Simulation summary

formula; symmetry; system; functional; average volume per atom [A^3/atom]; experimental value
AuCu I; -; -1% [100] uniaxial strain; PET-OMAD-S (machine-learned potential); 14.2; unstrained AuCu (P4/mmm): volume 14.39 Å³/atom (diffraction)
Pt3Se4Te2; P3m1; +0.8% uniaxial strain along [11-20]; r2SCAN+D3(BJ); 21.9; -